Computed values

Crystal & Space group & Case & Method & Result & observed \\
\hline
Zr4Ta4Ag3Au & I4mm & - & r2SCAN meta-GGA & ΔE$_{f}$ -0.13 eV atom⁻¹ & - \\
C$_{4}$MoSi$_{2}$W & P3m1 & - & PET-OMat-S (machine-learned potential) & G$_{H}$ 55.87 GPa; VRH Young's modulus 154.2 GPa; elastic modulus C$_{11}$ 334.7 GPa; elastic modulus C$_{12}$ 118.6 GPa; elastic modulus C$_{13}$ 147.0 GPa; elastic modulus C$_{33}$ 459.3 GPa & - \\
Ge$_{2}$MoSi$_{2}$W & Amm2 & - & r2SCAN meta-GGA & ΔE$_{f}$ -0.16 eV atom⁻¹ & - \\
magnesium cyanamide (MgCN$_{2}$) & P6$_{3}$/mmc & at a pressure of 1.5 GPa & DFT (PBEsol) & calculated lowest direct bandgap 3.917 eV & - \\
AgBaGeNaSe$_{4}$ & I$\bar{4}$ & in the NaBaAgSnSe$_{4}$ lattice & DFT (PBEsol) & calculated bandgap 0.90 eV & - \\
o-hafnia & Pca2$_{1}$ & - & HSE06 hybrid DFT & calculated lowest direct bandgap 6.252 eV & HfO2 (monoclinic, P21/c): smallest direct gap 5.61 eV (powder, 300 K, diffuse reflectance) \\
1T-platinum(IV) sulfide & - & +3% biaxial strain in (10$\bar{1}$0), no Poisson relaxation & DFT-LDA & calculated lowest direct bandgap 0.826 eV & - \\
antiperovskite AlCTi$_{3}$ & - & - & r2SCAN meta-GGA & D$_{calc}$ 4.180 g cm⁻³; mean NN distance 2.258 angstrom; unit cell dimension a 4.171 angstrom; average distance d$_{avg}$ from Ti to the 2 nearest atoms 2.085 angstrom & a = 4.156 Å (powder) \\